Calculated properties

Bi$_{2}$CeLi$_{3}$ (P-3m1, no. 164), +1.5% biaxial strain in the (10-10) plane by DFT-PBEsol => volume 24 Å³/atom; vs experiment: unstrained Bi2CeLi3 (P-3m1): volume = 23.63 Å³/atom (200 K, diffraction)
KNaZn2As2 (P-3m1), on the lattice of KNaZn2P2 by DD-PBE0 => computed smallest direct gap 1.256 eV
BaTaBiO6 (P312) by PBEsol+U => mean electron mass 0.47 m_e
BaCaS2 (R-3m), -0.8% biaxial strain in the (0001) plane by DD-r²SCANH => computed band gap 3.8 eV
CMo$_{2}$NTa$_{2}$ (P-3m1, no. 164) by PET-MAD-S 1.6 (machine-learned potential) => energy of formation -0.4 eV/atom
Mg$_{2}$Ni (I4/mcm, no. 140) by DFT-PBEsol => shear modulus (Hill average) 32.07 GPa, Young's modulus (Hill average) 82.85 GPa, elastic constant C11 99.78 GPa, elastic constant C12 64.22 GPa, elastic constant C13 38.29 GPa, elastic constant C33 115.4 GPa
AgLaPd$_{2}$Pt$_{2}$ (Imm2, no. 44), on the lattice of SrPd2Pt2Ag by PBEsol+DMFT => largest lasting moment of a d shell in the paramagnet 0.039 μB, largest instantaneous moment of a d shell 0.757 μB, mass enhancement of the quasiparticles 1.024
CrRh$_{4}$ (I4/m, no. 87), +1% uniaxial strain along [100], other dimensions held by DFT (r2SCAN) => density of states within about 0.2 eV of the Fermi level 0.970 states/eV per atom, spin polarisation near the Fermi level 23.85 %, largest spin moment on one atom 2.897 μB, energy relative to the unstrained cell 1.669 meV/atom, uniaxial stress, positive in tension 3.787 GPa
stannite CdCu$_{2}$SiTe$_{4}$, +1% biaxial strain in the (110) plane by evGW@r²SCAN => computed smallest direct gap 0.929 eV
BeS$_{2}$Zn (I-42d, no. 122) by DFT-PBEsol (remark: without LO-TO splitting) => top optical phonon 569 cm-1
Al$_{2}$SiTi (Cmcm, no. 63) by PET-MAD-S 1.6 (machine-learned potential) => bulk modulus 102 GPa
FH$_{2}$Na$_{2}$Rb (I4/mmm, no. 139) by hybrid DFT (HSE06) => volume 18 Å³/atom